Computed values

orthorhombic Rb2 S2 Te1 [Cmc21, no. 36], (001) biaxial strain, ε = +2% by B3PW91 => calculated minimum direct band gap 2.360 eV
tetragonal O4 Pb3 Sn1 [I4mm, no. 107] by DFT (r2SCAN) => calculated minimum direct band gap 2.346 eV
trigonal Ca1 Mg2 P2 [P-3m1, no. 164], uniaxial [0001] strain of -3.6% by hybrid DFT (HSE06) => calculated minimum direct band gap 3.133 eV
tetragonal Ag2 Cl4 Zn1 [I-42m, no. 121] by HISS+SOC => calculated minimum direct band gap 4.583 eV, direction-averaged hole mass mh (harmonic mean) 1.323 m₀, modulus of rigidity (Hill average) 3.44 GPa, Young's modulus (Voigt–Reuss–Hill average) 9.52 GPa, c11 15.85 GPa, c12 11.31 GPa
trigonal Al2 C2 Ca1 [P-3m1, no. 164], (0001) biaxial strain, ε∥ = -3.6%, ε⊥ = 0 by PBE0 => calculated minimum direct band gap 3.549 eV
tetragonal As1 K1 P2 Zn4 [P4/mmm, no. 123], constrained to the RbZn4P2As lattice by MVS => calculated minimum direct band gap 1.213 eV
ZnV2O6 [Amm2], at 2 GPa by DFT (PBEsol) => calculated minimum direct band gap 1.508 eV [experiment: ZnV2O6 (C2/m) at ambient pressure: smallest direct gap = 2.6 eV (powder, diffuse reflectance)]
cubic copper tantalum telluride [P-43m, no. 215] by CAM-B3LYP => calculated minimum direct band gap 4.768 eV